According to RPBE, Hf substituting for Sc (site 1 of 2) in YSc2InN4 [P4mm] (1 in 8) (remark: doubtful) has a net μ_spin per cell of 0.330 μ_B and a largest local magnetic moment (spin contribution) of 0.044 μ_B.
At the WC level, SrCaSn2O6 [Fm-3m, cubic] (remark: doubtful) shows a mh* (harmonic average over directions) of 1.021 m_e.
At the DFT-PBEsol level, TaNbCS [Imm2, orthorhombic] shows a wavenumber of the lowest-lying optical phonon at the Brillouin zone centre (negative if imaginary) of 160.6 cm^-1.
According to PET-OMAD-S (machine-learned potential), La3Te2S [I4/mmm, tetragonal] has a B0 of 61 GPa.
At the PET-MAD-S 1.6 (machine-learned potential) level, YScAlInN4 [Pmm2, orthorhombic] shows a highest Gamma-point phonon wavenumber of the calculated cell of 685.3 cm^-1.
According to HSE06@PBE, GeSnSi2O8 [P2/m, monoclinic] has a calculated E_gap of 4.44 eV.
According to DFT-r2SCAN, a bismuth-for-lead substitution (Bi_Pb) (site 2 of 2) in Pb2Ge5Si5 [P3m1, trigonal] (1 in 6) has an electronic DOS in a window of about ±0.4 eV centered on the Fermi energy of 0.145 states/eV per atom.
At the DFT-r2SCAN level, the (11-20) HfZrTiN3 surface [P3m1, trigonal] (4.7 Å film) shows an electronic DOS in a window of about ±0.2 eV centered on the Fermi energy of 0.575 states/eV per atom.
At the PET-MAD-S 1.6 (machine-learned potential) level, Ta5NbN3 [Cm, monoclinic] shows a V/N of 13.4 Å³ per atom.
According to DFT-PBE, a neutral vacant tin site (Va_Sn) (site 3 of 4) in CaPbSn2 [P2/m, monoclinic] (24-atom cell) has an average outward breathing displacement of the defect's nearest neighbours of -0.035 Å and a maximum displacement of a host atom from its unrelaxed position of 0.120 Å.
According to DFT (LDA), a cadmium-for-copper substitution (Cd_Cu) in CuSrH3 [Pm-3m, cubic] (1 in 8) has an electronic DOS in a window of about ±0.4 eV centered on the Fermi energy of 0.063 states/eV per atom.
According to PBE+D3(BJ), the (001) ZnSnO3 surface [C2/m, monoclinic] (17.7 Å film) has a calculated E_gap of 1.34 eV. In experiments on bulk ZnSnO3 (R-3), the optical gap is 3.7 eV (at an unstated temperature, by optical absorption).